Calculated properties

crystal & symmetry & system & measured & functional & remark & result \\
\hline
Mg6VO8 & Fm-3m & - & - & r²SCAN & - & formation energy per atom -2.89 eV/atom \\
RbKTe(001) surface & P4/nmm & - & - & r²SCAN+rVV10 & - & VBM depth below vacuum 3.43 eV \\
MgCdTeSe & R3m & - & - & r²SCAN & - & K0 43 GPa \\
MgAu4In & Cmmm & - & - & r²SCAN & - & K0 111 GPa \\
LiHgI3 & Cmc21 & - & - & r²SCAN+rVV10 & - & lowest Γ-point optical vibrational wavenumber 18 cm-1; maximum zone-center phonon frequency with LO-TO splitting 235 cm-1 \\
Mg3Te2Se & Cc & - & - & AMSET without the carriers' screening of phonons (r²SCAN's bands fitted to HSE06's, with spin-orbit coupling) & - & relative contribution of polar optical phonons to hole scattering in the pure crystal at 600 K 87 %; AMSET p-type PF_best/PF_worst at 600 K and the optimal doping for the best axis 2.5; maximum p-type power factor along the best axis at 600 K from AMSET 7.0 μW/(cm K²); σ (p = 10¹⁹ cm⁻³, 600 K, AMSET) 5 S/cm; AMSET carrier mobility at a p-type doping level of 10¹⁹ cm⁻³ and T = 600 K 3 cm² V⁻¹ s⁻¹ \\
Sr8Bi4H2O & I4/mmm & - & - & r²SCAN with the gap of HSE06, with independent particles & - & Im(ñ) of the film at 248 nm 1.92; film n at 248 nm 1.81 \\
bixbyite indium sesquioxide(111) surface & - & - & - & r²SCAN+rVV10 & - & γ_surf 1.20 J/m² \\
Ba2ZnSe3 & Pnma & - & - & r²SCAN+rVV10 & - & average volume per atom 29.5 A^3/atom \\
Gd3YO6 & Ia-3 & - & - & HSE06, on the structure from r²SCAN, of the electrons alone, at long wavelengths & - & refr. index 1.918; Δn 0.000 \\
ZrAu(111) surface & Cmcm & - & - & r²SCAN+rVV10 & - & E_vac − EF 4.03 eV \\
Mg3NiO4 & Pm-3m & - & - & Boltzmann equation in the hybrid HSE06 & without scattering by spins & ratio of maximum to minimum directional lattice thermal conductivity at 300 K from the Boltzmann transport equation with HSE06 1.00; κl,avg (HSE06, T = 300 K) 37.7 W/(m K) \\
Zr3Ti2Ga3 & P63/mcm & - & - & r²SCAN & - & volumetric mass density 6.43 g cm⁻³; signed distance to the hull of all other phases (positive above) -8 meV/atom; cohesive energy of the solid 4.96 eV/atom; DOS at EF 0.62 per eV per atom \\
CdIn4Sb4Se & R3m & temperature: 300, mass of: Cd, mass: 300.0 & - & Boltzmann equation in r²SCAN, with Cd's mass set to 300 & without scattering by electrons & average lattice thermal conductivity at 300 K (BTE, r2SCAN) with the atomic mass of one element changed 4.01 W/(m K); largest principal value of the r2SCAN BTE lattice thermal conductivity tensor at 300 K with the mass of one element artificially altered 4.82 W/(m K); r2SCAN BTE phonon thermal conductivity κph in the direction of poorest heat conduction at 300 K, with one element assigned a different mass 2.39 W/(m K); lattice thermal conductivity anisotropy κ_max/κ_min at 300 K with one element's mass changed (BTE, r2SCAN) 2.01; r2SCAN BTE isotope-pure κph at T = 300 K, averaged over directions, with one element assigned a different mass 4.06 W/(m K); lattice thermal conductivity along the a axis at 300 K from the Boltzmann transport equation in r2SCAN with the atomic mass of one element changed 4.82 W/(m K) \\
CuBe2GaTe4 & I-42m & - & - & derived from AMSET without the carriers' screening of phonons (r²SCAN's bands fitted to HSE06's, with spin-orbit coupling), and from the phonons' Boltzmann equation (r²SCAN+rVV10) & - & ZT_max (p-type, T = 300 K, calculated κph) 0.0163 \\
BaYAgSe3 & Cmcm & - & volume 26.36 Å³/atom (diffraction) & HSEsol & - & average volume per atom 26.1 A^3/atom \\